First-principles data

digallium tetrabromide (GaBr2) (C2/m, No. 12), 3 GPa
functional: DFT (LDA)
hole eff. mass (directional harmonic avg.): 0.550 m_e

Sr5N2Se2 (C2/m, No. 12), under biaxial strain of +3% in the (001) plane
functional: DFT-PBEsol
average volume per atom: 26.7 A^3/atom

ordered Hg0.25Zn0.75S (R3m, No. 160)
functional: PET-OMat-S (machine-learned potential)
average volume per atom: 21.7 A^3/atom

zirconium(IV) selenide (ZrSe2) (R3m, No. 160)
functional: HISS
theoretical VBM–CBM gap: 0.84 eV
measured: ZrSe2 (P-3m1): band gap 1.12 eV (single crystal, optical absorption)

β-SnS (Cmcm), +0.8% uniaxial strain along [010]
functional: rev-vdW-DF2
average volume per atom: 24.3 A^3/atom
measured: unstrained SnS (Pnma): volume 24.19 Å³/atom (diffraction)

Ag2CdGeSe3Te (Cm), +1% uniaxial strain along [100]
functional: DFT-HSE06
theoretical Eg^dir: 0.728 eV
energy relative to the unstrained structure: 0.385 meV per atom
σ_uniaxial (tensile > 0): 0.472 GPa

CaLaNi4Ge4 (P4/mmm, No. 123)
functional: DFT-HSE06
enthalpy of formation: -0.63 eV per atom

Mg5Au3 (Cmmm)
functional: DFT-r2SCAN
cell length a: 6.841 Å
b: 9.368 Å
cell parameter along the c axis: 4.544 Å
crystallographic density Dx: 8.125 g cm⁻³
mean NN distance: 2.789 Å

tetragonal perovskite barium metatitanate
functional: DFT-PBEsol
remark: without LO-TO splitting
ω_max(Γ): 514 cm^-1
measured: highest zone-centre phonon 515 cm⁻¹ (single crystal, Raman)

CaIn2SnO6 (R-3)
functional: SevenNet-0 (machine-learned potential)
average volume per atom: 14.9 A^3/atom

VS3 (P-1)
functional: HSE06+D3(BJ)
average volume per atom: 16.7 A^3/atom

ordered Sr0.5Ca0.5Se2 (C2/m, No. 12)
functional: DFT-r2SCAN
ΘD (elastic): 195.5 K

Ti5Pt3Ni2Ge5 (C2), at 10 GPa
functional: GW (G0W0@r²SCAN)
theoretical VBM–CBM gap: 1.08 eV

Cu8Ga (I4/mmm, No. 139)
functional: AM05
remark: doubtful: it includes the strain energy of another functional's geometry
enthalpy of formation: -0.06 eV per atom

FeNi3S4 (P-43m, No. 215)
functional: WC
net magnetization: 0.06 Bohr magnetons per atom

BaZrSn2O7 (C2, No. 5)
functional: DFT-HSE06
remark: doubtful: two programs disagree under PBEsol
hole eff. mass (directional harmonic avg.): 1.988 m_e

lead diselenide (PbSe2) (Pbcn, No. 60)
functional: MACE-MPA-0 (machine-learned potential)
average volume per atom: 31.4 A^3/atom

Sr2Ti2As2OF2 (I4/mmm)
functional: DFT-r2SCAN
crystallographic density Dx: 4.938 g cm⁻³
mean NN distance: 2.374 Å
cell length a: 4.042 Å
cell parameter along the c axis: 19.55 Å
mean As-site bond distance (CN = 4): 2.703 Å
measured: a = 4.049 Å

spinel nickel orthogermanate, uniaxial ε_[110] = +3%, ε⊥ = 0
functional: rigid-ion Morse (force field)
energy relative to the unstrained structure: 8.581 meV per atom
σ_uniaxial (tensile > 0): 8.730 GPa

SrGd2NiO5 (Immm, No. 71)
functional: DFT-PBEsol
theoretical VBM–CBM gap: 0.00 eV

ScB2C (Pmma, No. 51)
functional: DFT-PBEsol
crystallographic density Dx: 3.435 g cm⁻³
mean NN distance: 1.691 Å
cell length a: 5.866 Å
b: 3.178 Å
cell parameter along the c axis: 4.077 Å
mean Sc-site bond distance (CN = 16): 2.606 Å

Mo2WIn3O12 (C2/m, No. 12), at the lattice parameters of Mo2WAl3O12
functional: PBEsol+DMFT
maximum PM-phase persistent d-shell moment: 0.287 Bohr magnetons
largest unscreened (instantaneous) d-shell local moment: 1.554 Bohr magnetons
quasiparticle mass enhancement: 1.401

SrMnAl3 (Pm-3m)
functional: PBEsol+DMFT
maximum PM-phase persistent d-shell moment: 0.097 Bohr magnetons
largest unscreened (instantaneous) d-shell local moment: 1.859 Bohr magnetons
quasiparticle mass enhancement: 1.135

ullmannite-type IrBiS, -1.2% axial strain in the [001] direction
functional: TASK
remark: doubtful
hole eff. mass (directional harmonic avg.): 0.393 m_e